Task: estimate the PET-MAD-S 1.6 (machine-learned potential) result for orthorhombic TiGeO4 (Pmmm) (+1% uniaxial strain along [100]).
Answer: energy relative to the unstrained cell 1.210 meV/atom and uniaxial stress, positive in tension 3.905 GPa

Q: What does PBE0@PBE give for orthorhombic K2TaNbO6 (Amm2)?
A: The calculated smallest direct gap is 4.731 eV.

Q: What does LDA give for trigonal Ga2AlN3 (P3m1) (+1.2% uniaxial strain along [11-20])?
A: The calculated smallest direct gap is 2.577 eV.
In the lab, Ga2AlN3 (alloy, P63mc) shows a band gap of 4.09 eV (film, photoluminescence peak).

Q: What does PBEsol give for monoclinic zinc indium selenide (C2)?
A: The lattice constant a is 8.033 Å, the lattice constant b is 11.50 Å, the lattice constant c is 5.682 Å, the density is 5.466 g/cm³ and the mean distance to the nearest neighbour is 2.503 Å.
Experiment gives ZnIn2Se4 (defect chalcopyrite, I-4) a density of 5.44 g/cm³.

Task: estimate the PBEsol result for hexagonal Au6GaSi2 (P-62m) (remark: doubtful).
Answer: density of states within about 0.2 eV of the Fermi level 0.357 states/eV per atom

Q: What does PBE give for monoclinic ZrTa2Mo3C6 (P2/m) (+1.6% biaxial strain in the (001) plane)?
A: The calculated band gap is 0.0 eV.

Q: What does PBE+D3(BJ) give for trigonal sulfur (P3121)?
A: The volume is 24 Å³ per atom.
When S (Fddd) is measured, the volume is 26.15 Å³/atom (293 K, diffraction).

Task: estimate the PBEsol result for an atomically thin sheet of ZrSSe (remark: without LO-TO splitting).
Answer: top optical phonon 319 cm⁻¹

Q: What does HSEsol give for rutile titanium dioxide (P42/mnm)?
A: The calculated band gap is 3.3 eV.
Experiment gives it a band gap of 3.0 eV (rutile).

Q: What does SevenNet-0 (machine-learned potential) give for monoclinic Sc3AlO6 (Cm) (remark: without LO-TO splitting)?
A: The top optical phonon is 695 cm⁻¹.

Task: estimate the LDA result for tetragonal RuCoAl2 (P4/mmm).
Answer: energy of formation -0.7 eV per atom

Q: What does LDA give for trigonal WTa3Se4Te4 (P3m1) (remark: doubtful)?
A: The density of states within about 0.4 eV of the Fermi level is 0.604 states/eV per atom.

Task: estimate the PBEsol result for HfTiN (Cmmm) (+1.2% uniaxial strain along [010]).
Answer: longest distance from Ti to its first shell of neighbours 2.091 Å and mean transverse strain -0.266 %

Q: What does r2SCAN give for orthorhombic MgHgH3F (Amm2) (remark: doubtful: it includes the strain energy of another functional's geometry)?
A: The energy of formation is -0.6 eV per atom.

Q: What does PBE+D4 give for an atomically thin sheet of In3Al2GaSe4Te2 (+1.5% uniaxial strain along a shortest lattice vector)?
A: The electron affinity is 4.1 eV.

Task: estimate the PBEsol result for tetragonal RbLiMgF4 (P4/mmm) (at 2 GPa) (remark: doubtful).
Answer: hole mass (harmonic mean over directions) 3.485 m_e